Simulation summary

Calculations on TaNbSe [P4mm] (P4mm order with 27% unlike pairs) with rVV10 yield a volume of 19.8 Å³/atom. With PET-OMAD-S (machine-learned potential), we obtain for NbNi2Al8 [Immm] a volume of 14.7 Å³/atom. Calculations on Sn2Pb2SeTe3 [Cmmm] (at 2 GPa) with r²SCAN yield a volume of 31.1 Å³/atom. Calculations on Pd3Si4 [C2/m] (+2% biaxial strain in the (001) plane) with PET-OMat-S (machine-learned potential) yield a volume of 16.3 Å³/atom. With GGA-PBEsol, we obtain for ScKSnS4 [Imma] a volume of 25.5 Å³/atom. Calculations on V3W5 [Im-3m] (-2.4% uniaxial strain along [111]) with MACE-MPA-0 (machine-learned potential) yield a volume of 15.1 Å³/atom. In the lab, unstrained SrTa2O6 (Pnma) shows a volume of 13.12 Å³/atom (diffraction). Calculations on strontium metatantalate [C2/m] (+1% biaxial strain in the (100) plane) with SevenNet-l3i5 (machine-learned potential) yield a volume of 15.3 Å³/atom. With GGA-PBEsol, we obtain for Ag2AlGaS2Te2 [C2] a volume of 24.9 Å³/atom. With PBEsol+D3, we obtain for oxygen [P42/mnm] (at 1.5 GPa) a volume of 15.1 Å³/atom. Calculations on barium molybdate(VI) [I41/a] (at 16 GPa) with r²SCAN yield a volume of 14.1 Å³/atom. Calculations on Mo3Co2NiSi3 [P3m1] (+2% uniaxial strain along [1-100]) with HSE yield a volume of 13.9 Å³/atom. With GGA-PBEsol, we obtain for MgZn2SSe2 [Cmc21] a volume of 22.5 Å³/atom.